We ran HSE06 on Ba$_{4}$As$_{2}$O (I4mm, tetragonal) and found that its theoretical energy gap is 1.23 eV.

When K$_{5}$Nb(CN)$_{8}$ (I$\bar{4}$, tetragonal) is calculated with r2SCAN, the theoretical energy gap is 1.95 eV.

When ThMnNi4 (P-62m) is calculated with r2SCAN, the theoretical energy gap is 0.00 eV.

We ran PBE on YRu$_{2}$Si$_{2}$ (I4/mmm, tetragonal) and found that its theoretical energy gap is 0.00 eV.

When TiICl$_{2}$ (C2/m, monoclinic) is calculated with r2SCAN+U+rVV10, the theoretical energy gap is 1.64 eV.

Experiment gives CaZn2N2 (P-3m1) a band gap of 1.9 eV (crystalline CaZn2N2, powder, 300 K, optical absorption). We ran r2SCANh on CaZn$_{2}$N$_{2}$ (P$\bar{3}$m1, trigonal) and found that its theoretical energy gap is 1.81 eV.

When sodium hexafluorophosphate (NaPF$_{6}$) (R$\bar{3}$, rhombohedral) is calculated with r2SCAN0, the theoretical energy gap is 11.68 eV.

We ran r2SCAN on LaAcNiO4 (Cmc21) and found that its theoretical energy gap is 1.75 eV.